Compound, Symmetry, System, Method, Remark, Result, observed
CuBiO4, I-4, -, mTASK, -, electron effective mass 0.77 electron masses, -
Bi4Te3S3, Pmn21, +0.75% shear strain between [010] and [100], rVV10, -, energy relative to the unstrained cell 0.005 meV/atom; shear stress 0.006 GPa, -
MnCo2Ge, Fm-3m, -1.5% (001) biaxial strain, DFT-PBEsol, -, "density of states within about 0.2 eV of the Fermi level 0.318 states/eV per atom; mean Fermi velocity 5.051 10⁵ m/s; spin polarisation near the Fermi level 94.68 %; largest spin moment on one atom 2.970 μB; energy relative to the unstrained cell 4.442 meV/atom; mean in-plane stress, positive in tension -4.169 GPa", "unstrained MnCo2Ge (Fm-3m): ordered moment = 3.25 μB (for Mn, XMCD)"
Fe4Sn3, I4/mmm, -, DFT-PBEsol, without LO-TO splitting, highest zone-center phonon 250 cm⁻¹, -
ScHfN2, R-3m, -, DFT-HSE06, -, formation energy -2.00 eV per atom, -
SrCuAgSnSSe3, P1, -, DFT-r2SCAN, -, formation energy -0.83 eV per atom, -
CuYGeS4, I-4, -, DFT-PBEsol, -, elastic Debye temperature 278.7 K, -
KNaTeBr6, P312, -, B3PW91, -, theoretical smallest direct gap 3.726 eV, -
AlB4N4P, R3m, -, DFT-PBEsol, -, elastic constant C33 682.2 GPa; elastic constant C44 147.4 GPa; Poisson's ratio (Hill average) 0.224; Vickers hardness (empirical estimate) 26.08 GPa; longitudinal speed of sound in a polycrystal 12.09 km/s; transverse speed of sound in a polycrystal 7.213 km/s, -
PoAlGaSe4, I-4, -, r2SCAN+D4, -, volume 26.7 Å³ per atom, -
La2NiSi3, Pmm2, -, DFT-PBEsol, doubtful, electron-phonon coupling constant λ 0.272, -
Zn2SiGePAs3, P1, -, DFT-r2SCAN, -, theoretical band gap 1.13 eV, -
Zr2N2O, I4/mmm, -, DFT-r2SCAN, without LO-TO splitting, highest zone-center phonon 760 cm⁻¹, -
YPd2Si2, I4/mmm, -, PET-OMAD-S (machine-learned potential), -, formation energy -1.02 eV per atom, -
CaNiAu, Imma, -, DFT-r2SCAN, -, volume 17.9 Å³ per atom, -
Co2AlSi, Fm-3m, +1.6% (110) biaxial strain, DFT-r2SCAN, -, volume 11.0 Å³ per atom, -